Crystal  Symmetry  Case  Method  Remark  Result  observed
Zr3Si4C7  No. 160  -  SevenNet-0 (machine-learned potential)  -  elastic constant C44 31.32 GPa; Poisson's ratio (Hill average) 0.357; longitudinal speed of sound in a polycrystal 7.844 km/s; transverse speed of sound in a polycrystal 3.695 km/s; elastic Debye temperature 527.9 K  -
GeC  P3m1  -1% biaxial strain in the (0001) plane  DFT (LDA)  -  density of states within about 0.2 eV of the Fermi level 0.188 states/eV per atom  -
FeIr3  Pm-3m  -  DFT-PBEsol  -  net moment 0.20 μB/atom  -
AlAg2ZnBa4  No. 25  Pmm2 order with 50% unlike pairs  DFT-r2SCAN  -  volume 36.3 Å³/atom  -
Ti2S3Se  C2/m  -  rev-vdW-DF2  -  energy of formation -1.39 eV/atom  -
Hf4AuCuC2  P-6m2  -  TM  -  volume 15.5 Å³/atom  -
carbon monoxide (CO)  No. 62  at 0.5 GPa  SCAN0  doubtful: the result may owe much to the strain of another method's geometry  reflectance at 589 nm 2.627 %; refractive index at 589 nm 1.387; refractive index at 193 nm 1.482; extinction coefficient at 193 nm 0.000  CO (P213): refractive index 1.3 (film, at 632.8 nm, 20 K, laser interferometry)
V2Ag2MgBaO8  No. 147  -1.6% uniaxial strain along [0001]  HSE06+BSE  -  binding energy of the lowest direct exciton 0.987 eV; energy of the lowest bright exciton 3.774 eV; refractive index at 589 nm with excitons 2.173  -
Tl4Ca2SrO9  No. 155  -  DFT-r2SCAN  -  density 7.594 g/cm³; mean distance to the nearest neighbour 2.257 Å; lattice constant a 5.850 Å; lattice constant c 25.00 Å; mean distance from the Tl site to its 6 nearest neighbours 2.297 Å  -
CrCa2SbO6  No. 12  spins up-up-down  optPBE-vdW  -  net moment 0.10 μB/atom  CrCa2SbO6 (P21/c): saturation moment per atom 0.236 μB (powder, 5 K, magnetometry)
AlInAs2  No. 156  -1% biaxial strain in the (11-20) plane  LAK  -  energy relative to the unstrained cell 2.349 meV/atom; mean in-plane stress, positive in tension -1.384 GPa  -
HMnOI  No. 26  -  DFT-r2SCAN  -  mean electron mass 0.34 m_e  -
Ga2Cu3Au3  No. 47  -  BEEF-vdW  -  energy of formation -0.06 eV/atom  -
Al4OsLa  No. 51  +1.2% biaxial strain in the (010) plane  BEEF-vdW  -  volume 19.8 Å³/atom  -
brookite (titanium dioxide)  -  +0.75% biaxial strain in the (001) plane  GFN1-xTB (tight binding)  doubtful  mean electron mass 2.84 m_e  unstrained TiO2 (anatase, I41/amd): electron mass 1 m_e (smallest effective mass, slightly oxygen-deficient)
C14H8Se2  No. 14  +1% biaxial strain in the (100) plane  B3PW91  -  calculated band gap 3.60 eV  -
In6AlAs2Bi5  No. 8  on the lattice of In6AlAs2Sb5  DFT-HSE06  -  calculated band gap 0.00 eV  -
CaSr3Se4  No. 221  +2.25% shear strain between [110] and [001]  DFT-PBEsol  without LO-TO splitting  top optical phonon 161 cm-1  -
WMoSi4  No. 129  +2% biaxial strain in the (001) plane  WC  -  density of states within about 0.4 eV of the Fermi level 0.116 states/eV per atom  -
Pd2Co5  No. 12  -  EAM (force field)  without LO-TO splitting  top optical phonon 257 cm-1  -
Bi2SO6  No. 64  -  MN15-L  -  calculated smallest direct gap 2.136 eV  -
CrRbSe2  No. 166  spins up-down-up-down  DFT (LDA)  -  net moment 0.00 μB/atom  -
RhIrFe2Ti4  No. 123  -  DFT-r2SCAN  -  density of states within about 0.2 eV of the Fermi level 0.531 states/eV per atom; spin polarisation near the Fermi level 45.39 %; largest spin moment on one atom 1.740 μB  -
Ni6PtCoSi8  No. 6  -  DFT-r2SCAN  doubtful: it includes the strain energy of another functional's geometry  energy of formation -0.50 eV/atom  -